Calculated properties

Q: What does PET-MAD-S 1.6+D3(BJ) (machine-learned potential) give for ZnH2O2 [P-3m1]?
A: The volume per atom is 7.9 Å3/atom.
Experiment gives ZnH2O2 (P212121) a volume of 10.65 Å³/atom (50 K, diffraction).

Task: estimate the PBEsol result for RuAl2 [I4/mmm].
Answer: density of states N(E) averaged over approximately EF ± 0.4 eV 0.183 states/eV per atom, isotropic shear modulus μ (Hill approximation) 129.6 GPa, E_Hill 313.4 GPa, elastic stiffness constant C11 312.3 GPa, elastic stiffness constant C12 117.3 GPa and elastic stiffness constant C13 117.3 GPa

Task: estimate the r2SCAN result for elemental silver [Fm-3m].
Answer: average Fermi velocity 14.68 10⁵ m/s, orientationally averaged unscreened plasma frequency 9.333 eV and ⟨ρλ⟩ (orientational average) 8.516 10⁻¹⁶ Ω m²
As measured, it has a plasma energy of 9.2 eV (Drude plasma energy).

Task: estimate the PBE result for ScGaN2 [P3m1].
Answer: theoretical smallest direct gap 2.138 eV

Task: estimate the r2SCAN result for O3-NaRhO2 [R-3m].
Answer: theoretical band gap 1.66 eV
As measured, it has a band gap of 1.8 eV (298 K, UV-vis diffuse reflectance).

Q: What does PET-OMat-S (machine-learned potential) give for rock-salt YS [Fm-3m] (+2% uniaxial strain along [110])?
A: The frequency of the lowest Γ-point optical mode (negative values denote imaginary frequencies) is 278.4 1/cm.

Task: estimate the PBEsol result for CaAgTeF [P4/nmm].
Answer: theoretical band gap 1.34 eV

Q: What does PBE+D3(BJ) give for berndtite (tin(IV) sulfide) [P-3m1] (-0.75% biaxial strain in the (0001) plane) (remark: doubtful)?
A: The hole eff. mass (directional harmonic avg.) is 0.944 m₀.